Sn3Ge3N8 [C2, No. 5], +1% uniaxial deformation along [100] / PBE+D3(BJ) / computed smallest direct gap 0.633 eV
Ca-Ga compound CaGa [Cmcm, No. 63], constrained to the CaSi lattice / LDA (remark: doubtful) / mean Fermi velocity 3.761 10⁵ m/s
Li-Ag-Al compound LiAg2Al2 [P4/nmm, No. 129] / PBEsol / volume 18.5 Å³ per atom
hexagonal HgO / r²SCAN+D3(BJ)-ATM / computed band gap 1.67 eV; vs measured: HgO (Pnma): band gap = 2.2 eV (at an unstated temperature)
tantalum niobium vanadium nitride TaNbVN3 [P3m1, No. 156], +1.2% (0001) biaxial strain / PBE / volume 10.4 Å³ per atom
Ga7N4P3 [R3m, No. 160], +3% uniaxial deformation along [0001] / PBEsol / volume 15.1 Å³ per atom
InGa2As3 [I-4m2], -0.8% biaxial strain in the (001) plane / PBEsol (remark: without LO-TO splitting) / highest zone-center phonon 254 cm⁻¹
indium phosphide InP [P-6m2, No. 187] / LDA / bulk modulus 78 GPa; vs measured: InP (cubic, F-43m): bulk modulus = 71 GPa
CuNiF4 [Cmmm], +1.5% uniaxial strain along [100] / PBE (remark: doubtful) / lattice constant a 6.752 Å / lattice constant b 6.769 Å / lattice constant c 3.098 Å / density 4.650 g/cm³ / mean distance to the nearest neighbour 2.024 Å / shortest distance from F to its first shell of neighbours 2.012 Å
AlB2N2P [Cm] / LDA (remark: doubtful) / hole mass (harmonic mean over directions) 0.528 m_e
c-BN, -3% uniaxial deformation along [111] / PBEsol / lattice constant a 3.575 Å / density 3.610 g/cm³ / mean distance to the nearest neighbour 1.521 Å / shortest distance from B to its first shell of neighbours 1.521 Å / longest distance from B to its first shell of neighbours 1.557 Å / mean transverse strain 0.259 %; vs measured: unstrained BN (cubic, F-43m): density = 3.49 g/cm³ (polycrystal, compact pressed at 2440 C, no residual graphitic BN, water immersion); unstrained BN (zincblende, F-43m): a = 3.62 Å (298 K)
Al2SeS [P-6m2] / PET-MAD-S 1.6+D3(BJ) (machine-learned potential) / formation energy -0.93 eV per atom
barium cobalt silicide Ba2Co5Si4 [Cmce, No. 64] / PBE / magnetic moment 0.00 μB per atom
ZrSiC2 [P3m1, No. 156] / PBE / volume 13.5 Å³ per atom
Li-Zn compound LiZn [Cmmm, No. 65] / PBEsol / computed band gap 0.00 eV
Ca2MnOsO6 [I4/m] / PBE+U / magnetic moment 0.30 μB per atom
GaIn3O6 [Cm], +2.4% biaxial strain in the (001) plane, other dimensions held / PBE / mean distance to the nearest neighbour 2.044 Å / shortest distance from In to its first shell of neighbours 2.073 Å / longest distance from In to its first shell of neighbours 2.601 Å
silver aluminum hydride AgAlH4 [I4_1/a, No. 88], constrained to the NaAlH4 lattice / PBEsol / mean distance to the nearest neighbour 1.780 Å / mean distance from the Ag site to its 8 nearest neighbours 2.300 Å
Sn3Ge4Si3 [Cm, No. 8] / PBEsol (remark: doubtful: it relaxed to a cell whose proportions differ from the given one's by over 8%) / lowest optical phonon at the zone centre (negative if imaginary) 32.99 cm⁻¹
gallium aluminum nitride Ga3AlN4 [Cm, No. 8] / PW91 / computed band gap 2.45 eV; vs measured: Al0.25Ga0.75N (alloy): optical gap = 4.2 eV (film, nanostructure, 10 K, approximate absorption edge, waveguide layer in GaN quantum dot heterostructure, photoluminescence excitation)
SbBN2 [P-6m2, No. 187], constrained to the AlBN2 lattice / LDA / computed band gap 0.00 eV
tungsten molybdenum selenide WMoSe4 [Pmma, No. 51], -0.5% (001) biaxial strain / GFN1-xTB (tight binding) / energy relative to the unstrained cell 0.349 meV/atom / mean in-plane stress, positive in tension -0.597 GPa
In2Ga4ScAlSe12 [P1, No. 1], +0.75% (010) biaxial strain / PBEsol0 / computed band gap 1.89 eV
strontium zinc arsenide SrZn2As2 [P-3m1, No. 164] / HSE06@PBE / computed band gap 1.01 eV
chromium molybdenum nitride CrMoN2 [P-3m1, No. 164] / MACE-MPA-0 (machine-learned potential) / volume 9.3 Å³ per atom
α-SnO [P4/nmm], +1.5% biaxial strain in the (001) plane, other dimensions held / PBE+D3(BJ) (remark: without LO-TO splitting) / highest zone-center phonon 424 cm⁻¹
tungsten telluride WTe2, 2D form / SCAN / electron affinity 3.61 eV
Na-Gd-Ga compound NaGdGa6 [P4/mmm, No. 123], -4.5% (110) biaxial strain, out-of-plane dimension fixed / PW91 / density of states within about 0.2 eV of the Fermi level 0.448 states/eV per atom / spin polarisation near the Fermi level -9.12 % / largest spin moment on one atom 6.968 μB
hafnium zirconium titanium oxide HfZrTi2O8 [Pmm2, No. 25], [001]–[010] shear strain: +3% / MACE-MPA-0 (machine-learned potential) / energy relative to the unstrained cell 0.806 meV/atom / shear stress 0.786 GPa
tungsten molybdenum sulfide WMo3S8 [Imm2, No. 44] / LDA (remark: doubtful: it includes the strain energy of another functional's geometry) / formation energy -1.18 eV per atom
Ca2TiSnO6 [Fm-3m] / MACE-MPA-0+D3(BJ) (machine-learned potential) / longitudinal speed of sound in a polycrystal 7.438 km/s / transverse speed of sound in a polycrystal 3.614 km/s / elastic Debye temperature 523.0 K
CoAgC2 [Amm2] / PBE / formation energy 0.75 eV per atom